C6H2F4 (P2_1/c) by rVV10 (remark: doubtful) => unit-cell parameter c 6.138 Å [lab value: a = 4.472, b = 10.285, c = 6.342 Å (single crystal, 135 K, single-crystal diffraction, on the paper's own axes)]
CsNa2NbO4 (I-42m) by HSE06 => formation energy per atom -2.28 eV/atom
CuHg2InSe4 (Cm) by PET-OMAD-S (machine-learned potential) => lowest zone-center optical phonon frequency (negative if imaginary) 17.22 cm^-1
D03-ordered Fe3Al, -2.4% uniaxial strain along [111] by LDA => mean density of states in a window of roughly ±0.2 eV centred on EF 1.224 states/eV per atom, mean Fermi velocity ⟨vF⟩ 1.530 10⁵ m/s, spin polarisation of the electronic states near the Fermi level 51.65 %, largest local spin magnetic moment μ_spin 2.117 μB [lab value: unstrained Fe3Al (D03, Fm-3m): ordered moment 1.46 μB (for Fe, 298 K, A site, neutron diffraction)]
Zn2Si2PSb2As (C2), +3% biaxial strain in the (001) plane by r2SCANh => computed bandgap energy 0.93 eV
SrAg3Al2 (P6/mmm), -1.5% uniaxial strain along [0001] by HSE06 => mean density of states in a window of roughly ±0.2 eV centred on EF 0.357 states/eV per atom, longitudinal stress in uniaxial tension (+) or compression (−) -1.682 GPa
ordered SnTe0.25S1.75 (P3m1), +3% biaxial strain in the (0001) plane, other dimensions held by r2SCAN+D3(BJ) => orientationally averaged effective hole mass (harmonic average) 2.376 m₀, strain energy Es 19.82 meV atom⁻¹, direction-averaged in-plane stress σip (positive for tension) 4.035 GPa
PbO2 (Pnma), +1% uniaxial strain along [010] by r2SCAN (remark: doubtful: the average over energy may be far from the value at the Fermi level itself, and can even change the other way) => mean density of states in a window of roughly ±0.4 eV centred on EF 0.544 states/eV per atom
TaPtSi (F-43m) by PET-OMat-S (machine-learned potential) => atomic volume 17.9 A^3/atom
Sn10SSeTe8 (C2/m), on the lattice of Pb10SSeTe8 by PBEsol => average nearest-neighbour interatomic distance 3.081 Å, average Sn-site bond length (6 nearest neighbors) 3.178 Å
CoI3 (C2/m), -1.6% uniaxial strain along [010] by r2SCAN+rVV10 => strain energy Es 1.682 meV atom⁻¹, longitudinal stress in uniaxial tension (+) or compression (−) -1.039 GPa
ordered AlP0.5As0.375Sb0.125 (P3m1) by r2SCAN => formation energy per atom -0.60 eV/atom
Sb3AsSe3 (R-3m) by r2SCAN+D3(BJ) => atomic volume 26.9 A^3/atom
MgCd3S2TeSe (Pm) by HSE06 => computed direct band gap 1.552 eV
Bi2Se2Te (R3m), +1% biaxial strain in the (0001) plane by HSE06+D3 => computed bandgap energy 0.75 eV [lab value: unstrained Bi2Se2Te (alloy, R-3m): band gap 0.25 eV (ARPES at 10-80 K)]
Sc2FeRu3C2P2 (Cm), -0.8% biaxial strain in the (100) plane by r2SCAN => longest center-to-vertex distance in the Sc coordination polyhedron 2.519 Å, lattice strain perpendicular to the (100) planes 0.844 %
Fe2PtNi5 (Cmmm) by PBEsol => total magnetic moment per atom 1.17 μB/atom
ordered Ba0.5Sr0.5Fe2O4 (P-31m) by BEEF-vdW (remark: not the ground state) => largest local spin magnetic moment μ_spin 3.925 μB
Hf3Rh2PdAl3 (P-62m), -3% biaxial strain in the (0001) plane by PBEsol => atomic volume 16.4 A^3/atom
Cr6AlSi (P4/mmm) by PET-OMat-S (machine-learned potential) => polycrystalline shear modulus in the Voigt-Reuss-Hill approximation 107.7 GPa, E_VRH 261.1 GPa, C11 299.8 GPa, C12 56.71 GPa, C13 88.21 GPa, C33 296.0 GPa
Al3Se2 (R-3m) by BEEF-vdW => formation energy per atom -0.23 eV/atom
BaAg2VTeS2Se (P1), on the lattice of BaAg2HfTeS2Se by EV93 => total magnetic moment per atom 0.12 μB/atom
ZnN6 (C2), +1.6% biaxial strain in the (010) plane by HSE06 => a 11.35 Å, unit cell dimension b 5.675 Å, unit-cell parameter c 7.349 Å, volumetric mass density 2.334 g cm⁻³, average nearest-neighbour interatomic distance 1.281 Å, minimum distance from N to its nearest neighbors 1.133 Å
RbAlP (C2/m) by PET-OMAD-S (machine-learned potential) => atomic volume 25.1 A^3/atom
ordered Cd0.2Hg0.4Zn0.4S (R3m) by Stillinger-Weber (force field) => atomic volume 22.8 A^3/atom
Fe3Se3S (R-3m) by PBEsol (remark: doubtful; without LO-TO splitting) => highest optical phonon frequency at Γ 384 cm^-1
AlGaO3 (C2/c), on the lattice of ScGaO3 by r2SCAN => conduction-band effective mass 0.27 m₀
ordered Mg2Zn0.5Hg0.5As2 (P3m1), -1.5% uniaxial strain along [0001] by PET-MAD-S 1.6+D3(BJ) (machine-learned potential) => strain energy Es 1.401 meV atom⁻¹, longitudinal stress in uniaxial tension (+) or compression (−) -1.443 GPa
SiO2 (P212121), -1% biaxial strain in the (001) plane by r2SCAN => orientationally averaged effective hole mass (harmonic average) 1.879 m₀
Ga2Si2O7 (C2/m), -2.4% uniaxial strain along [001] by TASK => conduction-band effective mass 0.45 m₀
WCoPt2 (I4/mmm), spins ferromagnetic by r2SCAN => total magnetic moment per atom 0.32 μB/atom
TaZnAl2 (P4/mmm) by WC => mean density of states in a window of roughly ±0.2 eV centred on EF 0.441 states/eV per atom, mean Fermi velocity ⟨vF⟩ 6.010 10⁵ m/s, polycrystalline shear modulus in the Voigt-Reuss-Hill approximation 81.74 GPa, E_VRH 204.7 GPa, total energy with respect to the I4/mmm structure 18.67 meV atom⁻¹, VRH Poisson's ratio 0.252